Calculated properties

crystal & symmetry & system & method & volume [Å3/atom] & observed \\
\hline
Li8PbO6 & R-3 & - & SevenNet-0+D3(BJ) (machine-learned potential) & 9.0 & volume 9.24 Å³/atom (diffraction) \\
trigonal Te & P3221 & -2.25% biaxial strain in the (0001) plane & r²SCAN+rVV10 & 33.3 & unstrained Te (P3121): volume 33.99 Å³/atom (diffraction) \\
ordered Sn0.125Ge0.875 & P3m1 & - & LDA & 24.0 & - \\
willemite-II Si3N4 & I-43d & - & GGA-PBE & 9.9 & Si3N4 (P63/m): volume 10.39 Å³/atom (150 K, diffraction) \\